- MgSc<sub>4</sub>Al<sub>5</sub> (space group P4/mmm), +3% equibiaxial strain in (001): r2SCAN+D3(BJ) cell volume per atom 18.8 Å³ per atom
- Mn2Ge (space group P63/mmc), -1% uniaxial strain along [0001]: r2SCAN meta-GGA net spin moment 1.90 Bohr magnetons per atom
- Gd<sub>3</sub>SbO<sub>3</sub> (space group C2/m), 10 GPa: GGA-PBEsol (remark: not the ground state) cell volume per atom 17.2 Å³ per atom [measured: Gd3SbO3 (C2/m) at ambient pressure: volume 19.30 Å³/atom (293 K, diffraction)]
- La<sub>6</sub>IrO<sub>12</sub> (space group R-3), +3% equibiaxial strain in (0001): revPBE0 net spin moment 0.16 Bohr magnetons per atom
- ZrV<sub>2</sub>S (space group Cmcm): BEEF-vdW formation enthalpy -0.70 eV/atom
- CTe<sub>2</sub> (space group Pbcn), 1 GPa: HSE06+D3 a 6.300 Å, unit-cell parameter b 8.129 Å, unit cell dimension c 7.583 Å, density 4.570 g cm⁻³, mean NN distance 1.895 Å, shortest bond length from C to its first coordination sphere 1.895 Å
- Sn<sub>2</sub>Se<sub>3</sub>Te (space group P-6m2), using the Ti<sub>2</sub>Se<sub>3</sub>Te cell parameters: HSE06 hybrid DFT density of states N(E) averaged over approximately E<sub>F</sub> ± 0.4 eV 0.295 states/eV per atom
- HfSn4S4Se6 (space group P3m1), +1% biaxial strain in the (0001) plane: GW (G0W0 from PBE) computed smallest valence-to-conduction band gap at the same k-point 1.600 eV, median of the energy distribution of optical transitions 5.308 eV